Compound  Symmetry  System  experiment  Theory  Remark  Result
Ge2HfSi2Ti(100)  #5  thickness t = 4.4 Å  -  GGA-PBE  doubtful  density of states within about 0.2 eV of the Fermi energy 0.673 states/eV per atom
Pb2SeSnTe2  #164  -  -  GGA-PBEsol  -  volume 30.8 Å3/atom
BiHfPd  #107  neutral bismuth on the hafnium site, 27 atoms per supercell  -  GGA-PBE  -  density of states within about 0.4 eV of the Fermi energy 0.586 states/eV per atom
CGe(11-20)  #166  thickness t = 6.5 Å  -  GGA-PBE  -  avg. NN distance rNN 1.720 Å; z_max − z_min of the slab's atomic positions 5.267 Å; minimum nearest-neighbour distance 1.323 Å
BaO6SrTiZr  #6  -  -  GGA-PBE  -  volume 13.7 Å3/atom
AuCu3-type NdPt3(111)  -  thickness t = 4.7 Å  -  GGA-PBEsol  -  magnetic moment 0.71 μB per atom
orthorhombic NiGe  Pnma  -  a = 5.381, b = 3.428, c = 5.811 Å (diffraction, on the paper's own axes)  GGA-PBE  -  a-axis lattice constant 5.407 Å; cell parameter along the b axis 3.477 Å; c lattice constant 5.828 Å; density 7.962 g cm⁻³; avg. NN distance rNN 2.353 Å; minimum nearest-neighbour distance 2.353 Å
Ag2Al3Co  #156  cadmium incorporated on the aluminum sublattice (site 3 of 3), substitution level 1/12  -  SevenNet-0 (machine-learned potential)  -  energy of substitution 1.18 eV